r2SCAN+rVV10 gives HgSn₉Se₁₈ in R3m, #160 a calculated density of 5.85 g/cm³ and an E_coh of 3.27 eV per atom.
r2SCAN predicts that Ni₃In₂Sn in P6/mmm, #191 has a bulk modulus B of 122 GPa.
r2SCAN+U ΔSCF, scaled to measurement predicts that LiBaGa₃N₄ in P4₂/m, #84 has an estimated E_abs (Ce³⁺, lowest 4f→5d) of 2.20 eV.
r2SCAN gives HfTi₅C₄N₂ in P3m1, #156 a volume of 10.3 Å^3/atom.
HSE06 predicts that LiAl₅Sb₄Te₂ in C2, #5 has a calculated VBM–CBM gap of 1.79 eV.
r2SCAN predicts that the (101̄1) face of Ti₂Mo₂GeC₃ in P6₃/mmc, #194 has a surface energy of 1.91 J/m^2.
r2SCAN predicts that Li₃Sr₂CuSi₂O₈ in P2₁2₁2, #18 has a volume of 11.4 Å^3/atom.
r2SCAN gives the (100) face of ReIr₃Al₅ in Cmmm, #65 (slab: large) a ΔE_ads(CO) at the r²SCAN level of -0.92 eV.
HSE06 gives CaTbAlTe₄ in Pnma, #62 (remark: 4f levels left out) a calculated VBM–CBM gap of 2.09 eV.
r2SCAN predicts that the (1015) face of Na₂Th₈(CN₂)₅N₈ in I4/mmm, #139 (remark: the crystal distorts in a learned potential) has a semilocal EA of 2.15 eV and a semilocal ionisation potential IP = E_vac − EV of 3.78 eV.
r2SCAN gives NaLiRh₅Au₅In₂₀ in Cm, #8 a formation energy per atom of -0.36 eV per atom.
an estimate of Ce³⁺'s light (PBEsol ΔSCF and a learned potential's force constants) gives NaLaSiO₄ in Pnma, #62 a predicted Stokes shift ΔS of the Ce³⁺ activator of 0.35 eV and an estimated spectral width of each of the two luminescence bands of trivalent cerium at 300 K of 251 meV.
r2SCAN gives the neutral O vacancy in pyrochlore Sm₂Ir₂O₇ (O-rich) a formation energy E_f of 4.11 eV.
an estimate of Ce³⁺'s light (r2SCAN+U ΔSCF and a learned potential's force constants, scaled to measurement) predicts that YAlBr₆ in P1̄, #2 has an estimated Ce³⁺ 5d–4f photoluminescence (PL) energy of 3.13 eV.
LAK predicts that Ba₂₄Ca₂₄Mg₂₃Si₃P₄₆ in Cm, #8 has a formation energy per atom of -1.16 eV per atom.
r2SCAN gives HgCd3O4 in Cmmm a formation energy per atom of -1.00 eV per atom.